DFT results

LDA run on hexagonal GeIr2NbSiTi (P-6m2), superlattice with 2/2 periodicity finished: calculated band gap Eg = 0.00 eV
r2SCAN run on rhombohedral Sc2SeTe (R3m) finished: calculated band gap Eg = 0.00 eV
TM run on CrPt (P4/mmm) finished: calculated band gap Eg = 0.00 eV
HSE12s run on trigonal AgAuIn4 (P-3m1), superlattice with 2/2 periodicity finished: calculated band gap Eg = 0.00 eV
HSE06 run on hexagonal GeHf2Ru2Si (P-6m2), superlattice with 2/2 periodicity finished: calculated band gap Eg = 0.00 eV
LDA run on MnCoFe2Al8 (P4/mmm), 2 + 2 superlattice finished: calculated band gap Eg = 0.00 eV
TM run on L10 CoNi, superlattice with 1/1 periodicity finished: calculated band gap Eg = 0.00 eV
LDA run on monoclinic NbAs2 (niobium diarsenide) (C2/m) finished: calculated band gap Eg = 0.00 eV; vs experiment: band gap = 0 eV (a metal, no gap)
PBEsol run on D022 Pd3V finished: calculated band gap Eg = 0.00 eV
r2SCAN run on tetragonal HfIn3 (I4/mmm) finished: calculated band gap Eg = 0.00 eV
HSE06 run on hexagonal NaSe2Yb (P63/mmc) (remark: 4f levels left out) finished: calculated band gap Eg = 2.74 eV; vs experiment: NaSe2Yb (R-3m): band gap = 1.9 eV (optical absorption)
WC run on monoclinic Al3CuPt (P2/m), superlattice with 1/1 periodicity finished: calculated band gap Eg = 0.00 eV
HSE12s run on rhombohedral AgAuCdCuSc4 (R3m), superlattice with 1/1 periodicity finished: calculated band gap Eg = 0.00 eV
HSE06 run on Ti2Fe2Ir2AlGa (P-4m2), 1 + 1 superlattice finished: calculated band gap Eg = 1.53 eV
HSE12s run on SiS2 (silicon disulfide), sheet, bilayer, 0° twist, S atop S finished: calculated band gap Eg = 2.22 eV
PBE0@PBE run on hexagonal B2C2LiNa (P-6m2), superlattice with 2/2 periodicity finished: calculated band gap Eg = 2.47 eV
HSE06 run on tetragonal LiMg2Y (P4/mmm), superlattice with 1/1 periodicity finished: calculated band gap Eg = 0.00 eV
OFR2 run on tetragonal Al4CdMgY6 (P4/mmm), superlattice with 2/2 periodicity finished: calculated band gap Eg = 0.00 eV
r2SCAN run on BaZnO2 (R-3m) finished: calculated band gap Eg = 2.78 eV
LDA run on tetragonal As2PY3 (I4/mmm) finished: calculated band gap Eg = 0.00 eV
HSE06 run on tetragonal AgCuN4P2 (I-4), superlattice with 1/1 periodicity finished: calculated band gap Eg = 3.59 eV
HSE06 run on trigonal Fe2Ga (P-3m1) finished: calculated band gap Eg = 0.00 eV
HSEsol run on trigonal Ag4AuPt (P-3m1), superlattice with 1/1 periodicity finished: calculated band gap Eg = 0.00 eV
HSE06+D3(BJ) run on NiTe (nickel(II) telluride), sheet finished: calculated band gap Eg = 0.00 eV
HSE06 run on BaCdSb2 (P4/nmm) finished: calculated band gap Eg = 0.00 eV
M05 run on monoclinic HInSe (Pm) finished: calculated band gap Eg = 3.16 eV
evGW@r²SCAN run on chalcopyrite zinc tin arsenide finished: calculated band gap Eg = 0.68 eV; vs experiment: band gap = 0.7 eV (polycrystal, thermal gap from Arrhenius slope of high-temperature conductivity)
rVV10 run on At2Sn, sheet, bilayer, 180° twist, At on top of Sn finished: calculated band gap Eg = 1.33 eV
M11-L run on cubic AlGaRh2 (Fm-3m), superlattice with 1/1 periodicity finished: calculated band gap Eg = 0.00 eV
SCAN run on LaPdGaN (P4/nmm) finished: calculated band gap Eg = 0.00 eV
evGW0@r²SCAN run on monoclinic GeNa4O6Si (Cm), superlattice with 2/2 periodicity finished: calculated band gap Eg = 6.65 eV
PBEsol run on orthorhombic C2GeSi2Sn (Pmm2), superlattice with 2/2 periodicity finished: calculated band gap Eg = 0.00 eV